CoNi<sub>2</sub>Al in R-3m (on the lattice of CoNi2Cu) was studied in PBEsol, where its wavenumber of the lowest-lying optical phonon at the Brillouin zone centre (negative if imaginary) equals 109.9 1/cm.
YScAl2N4 in C2/m was studied in r2SCAN (remark: doubtful), where its conduction-band effective mass equals 0.36 mₑ.
Ca<sub>2</sub>PtNi<sub>3</sub> in R-3m was studied in LDA, where its theoretical E<sub>g</sub> equals 0.0 eV.
ScMnAsO in P4/nmm (+1% biaxial strain in the (001) plane, other dimensions held) was studied in PBEsol+SOC, where its DOS within ~0.2 eV of E<sub>F</sub> equals 0.545 states/eV per atom, its largest local spin magnetic moment μ<sub>spin</sub> equals 2.016 μB and its magnitude of the largest atomic orbital magnetic moment equals 0.032 μB.
K2NiF4-type Ba2RuO4 in I4/mmm was studied in PBEsol, where its DOS within ~0.2 eV of E<sub>F</sub> equals 0.561 states/eV per atom.
ZrNbTi<sub>2</sub>N<sub>4</sub> in Pmm2 was studied in HSE06, where its DOS within ~0.2 eV of E<sub>F</sub> equals 0.352 states/eV per atom.
Within vdW-DF-cx, ScNaO<sub>2</sub> in R-3m is found to have an average volume per atom of 14 Å^3/atom.
TaRhNiMn in I-4m2 was studied in PBEsol (remark: not the ground state), where its total magnetic moment per atom equals 0.7 μB per atom.
Ca<sub>2</sub>MgAl<sub>2</sub>Se<sub>6</sub> in P1 was studied in rSCAN, where its conduction-band effective mass equals 0.35 mₑ.
Within MACE-MPA-0 (machine-learned potential), AgCu<sub>2</sub>SbTe<sub>4</sub> in I-42m (+1.5% biaxial strain in the (110) plane, other dimensions held) is found to have a wavenumber of the lowest-lying optical phonon at the Brillouin zone centre (negative if imaginary) of 41.45 1/cm.
Within PBEsol, Al<sub>3</sub>P<sub>2</sub>As in I-4m2 (at 3 GPa) (remark: without LO-TO splitting) is found to have a highest-frequency Γ mode without LO–TO splitting of 451 1/cm.
CaInN in P4/nmm was studied in PBEsol (remark: without LO-TO splitting), where its highest-frequency Γ mode without LO–TO splitting equals 631 1/cm.
Ag<sub>2</sub>GeTe<sub>3</sub> in Imm2 was studied in r2SCAN (remark: without LO-TO splitting), where its highest-frequency Γ mode without LO–TO splitting equals 224 1/cm.
Within r2SCAN, Ga2InNAs2 in Imm2 is found to have an average volume per atom of 20 Å^3/atom.
HfCuGaAl in Pmmm was studied in HSE06, where its bulk modulus B<sub>0</sub> equals 119 GPa.
AgO in P42/mmc was studied in MS-B86bl, where its average volume per atom equals 15 Å^3/atom. In experiments on AgO (C2/c), the volume is 13.31 Å³/atom (diffraction).
Within MS1, Heusler ScCo<sub>2</sub>Sn (+1.5% biaxial strain in the (001) plane) is found to have a total magnetic moment per atom of 0.4 μB per atom. In the lab, unstrained ScCo2Sn (Fm-3m) shows a saturation moment per atom of 0.255 μB (at 4.2 or 5 K).
InGa<sub>3</sub>P<sub>2</sub>As<sub>2</sub> in P3m1 (at 1 GPa) was studied in PET-OMAD-S (machine-learned potential), where its average volume per atom equals 22 Å^3/atom.
Within r2SCAN, SnTl2Se2O8 in R-3m (remark: without LO-TO splitting) is found to have a highest-frequency Γ mode without LO–TO splitting of 881 1/cm.
Within EAM (force field), NiAg<sub>7</sub> in Fm-3m is found to have a G<sub>Hill</sub> of 36.63 GPa, a modulus of elasticity (Hill average) of 99.20 GPa, an elastic constant C<sub>11</sub> of 140.0 GPa, an elastic constant C<sub>12</sub> of 100.0 GPa, an elastic constant C<sub>44</sub> of 54.91 GPa and a Poisson's ratio (Voigt–Reuss–Hill average) of 0.354.
K<sub>2</sub>AlTlTe<sub>4</sub> in I-42m was studied in r2SCAN+D3(BJ), where its conduction-band effective mass equals 0.33 mₑ.
HgZn2S3 in P63mc was studied in HSE06, where its theoretical minimum direct energy gap equals 1.783 eV and its orientationally averaged effective hole mass (harmonic average) equals 0.465 mₑ.
RuPt3 in Pm-3m was studied in r2SCAN+rVV10, where its average volume per atom equals 15 Å^3/atom.
Within PBEsol, ordered Cd<sub>0.25</sub>Zn<sub>0.75</sub>Te in Pmm2 is found to have a formation energy per atom of -0.4 eV atom⁻¹.